First-principles data

At the MS2 level, L12 FePd$_{3}$ shows an average volume per atom of 14 Å^3/atom.
In the lab, SiP2O7 (P21/c) shows a volume of 11.01 Å³/atom (diffraction). At the revTPSS level, cubic SiP$_{2}$O$_{7}$ (silicon diphosphate) (No. 205) shows an average volume per atom of 11 Å^3/atom.
According to SCAN, LaIn3 (Pm-3m) has an average volume per atom of 27 Å^3/atom.
According to rVV10, Pt2B (P63/mmc) has an average volume per atom of 13 Å^3/atom.
Measurements on Bi3(TeO6)(BO3) (P63) find a volume of 13.97 Å³/atom (293 K, diffraction). According to HSE06, Bi3(TeO6)(BO3) (P63) has an average volume per atom of 14 Å^3/atom.
When LiB3O5 (Pna21) is measured, the volume is 9.11 Å³/atom (198 K, diffraction). According to HSE06+D3, LBO (LiB3O5) (Pna21) has an average volume per atom of 9 Å^3/atom.
Experiment gives ScAu (Pm-3m) a volume of 19.14 Å³/atom (diffraction). According to r2SCAN+D3, CsCl-type ScAu has an average volume per atom of 19 Å^3/atom.
According to PBEsol, cubic ZnSc$_{2}$S$_{4}$ (No. 227) has an average volume per atom of 20 Å^3/atom.
In the lab, Ge (Fd-3m) shows a volume of 22.63 Å³/atom (diffraction). According to revPBE, diamond-cubic Ge (Fd-3m) has an average volume per atom of 24 Å^3/atom.
In experiments on Ba3Tb2P4S16 (Pbcn), the volume is 24.74 Å³/atom (293 K, diffraction). According to vdW-DF2, Ba3Tb2P4S16 (Pbcn) has an average volume per atom of 27 Å^3/atom.
At the r2SCANh level, monoclinic BeAl$_{6}$O$_{10}$ (beryllium hexaaluminate) (No. 14) shows an average volume per atom of 9 Å^3/atom.
According to RPBE, chalcopyrite cadmium silicon diarsenide has an average volume per atom of 25 Å^3/atom.
As measured, Ca3ZrSi2O9 (P21/c) has a volume of 13.05 Å³/atom (diffraction). According to r²SCAN, Ca3ZrSi2O9 (P21/c) has an average volume per atom of 13 Å^3/atom.
When Yb2CdS4 (Fd-3m) is measured, the volume is 24.24 Å³/atom (diffraction). According to vdW-DF-cx, Yb$_{2}$CdS$_{4}$ thiospinel has an average volume per atom of 24 Å^3/atom.
Measurements on Zn2GeO4 (R-3) find a volume of 13.41 Å³/atom (diffraction). At the r2SCAN+rVV10 level, rhombohedral Zn$_{2}$GeO$_{4}$ (zinc orthogermanate) (No. 148) shows an average volume per atom of 13 Å^3/atom.
Experimentally, SrBi2O6 (P-31m) has a volume of 15.77 Å³/atom (diffraction). According to SCAN, trigonal SrBi$_{2}$O$_{6}$ (No. 162) has an average volume per atom of 16 Å^3/atom.